Computed values

NaNbO₃ (sodium niobate) (#99) / DFT-PBEsol (remark: without LO-TO splitting) / highest-frequency Γ mode without LO–TO splitting: 646 cm⁻¹
MoTaSe₂Te₂ (#156), +1.6% (0001) biaxial strain, out-of-plane dimension fixed / rVV10 (remark: without LO-TO splitting) / highest-frequency Γ mode without LO–TO splitting: 284 cm⁻¹
Ni₃Rh₅Ir (#157) / DFT-PBEsol / near-EF spin polarization: -12.47 % / shear modulus (VRH average): 148.1 GPa / Young's modulus (Voigt–Reuss–Hill average): 377.2 GPa / c11: 511.6 GPa / c12: 186.0 GPa / c13: 151.9 GPa
InGa4P2As3 (R3m), at 1 GPa / DFT-r2SCAN (remark: without LO-TO splitting) / highest-frequency Γ mode without LO–TO splitting: 380 cm⁻¹
Sr₂SBr₂ (#166) / r2SCAN+D3(BJ) / directional harmonic mean hole mass ⟨1/mh*⟩⁻¹: 0.999 m₀
AlCdZnNaSe₃S (#1) / DFT-r2SCAN / density: 4.122 g/cm^3 / ⟨dNN⟩: 2.412 angstrom / lattice parameter a: 6.103 angstrom / b: 6.115 angstrom / length of lattice vector c: 6.841 angstrom / mean bond length at the Cd site for 4-fold coordination: 2.654 angstrom
rhombohedral Sb2Te3 (R-3m), +2.4% shear strain between [11-20] and [0001] / rVV10 (remark: without LO-TO splitting) / highest-frequency Γ mode without LO–TO splitting: 155 cm⁻¹ [measured: unstrained Sb2Te3 (R-3m): highest zone-centre phonon = 166.4 cm⁻¹ (Raman)]
MoTiSSe₃ (#156), +1.6% (0001) biaxial strain / vdW-DF3-opt2 / computed bandgap energy: 0.00 eV
Cu₄Ni (#87), +2.4% (001) biaxial strain, out-of-plane dimension fixed / HSE03 / computed bandgap energy: 0.00 eV [measured: unstrained Cu0.8Ni0.2 (alloy): band gap = 0 eV (metallic, no gap)]
MgGeAs₂ (magnesium germanium arsenide) (#122), 2 GPa / DFT-HSE06 / computed direct band gap: 1.711 eV
SiSn (#186), -0.5% (0001) biaxial strain / GFN1-xTB (tight binding) / lowest ω_opt(Γ) (< 0 if imaginary): 26.13 cm⁻¹
Al₃IrCa₃Si₂ (#189) / DFT-PBEsol / electrical resistivity at 300 K: 47.9 micro-ohm cm
Rh5Cu (P4/mmm) / DFT-r2SCAN / electronic density of states near the Fermi level (within about 0.2 eV): 1.268 states/eV per atom
YLiS₂ (#164) / DFT (LDA) / conduction-band effective mass: 0.57 m₀
AgAlSe2 (P3m1), -1% biaxial strain in the (0001) plane / PBEsol on HSE06 bands + spin-orbit coupling / electron mobility averaged over all directions at 300 K: 328.8 cm²/Vs / average electron mobility in the strained plane at 300 K: 281.2 cm²/Vs / electron mobility μe normal to the strain plane at 300 K: 424.0 cm²/Vs / hole mobility μh at 300 K (averaged over directions): 15.87 cm²/Vs / average hole mobility in the strained plane at 300 K: 18.98 cm²/Vs / component of the hole mobility tensor normal to the strained plane at 300 K: 9.666 cm²/Vs
MoN2F4 (P-1), +0.8% uniaxial strain along [100] / rVV10 / net spin moment: 0.29 μ_B/atom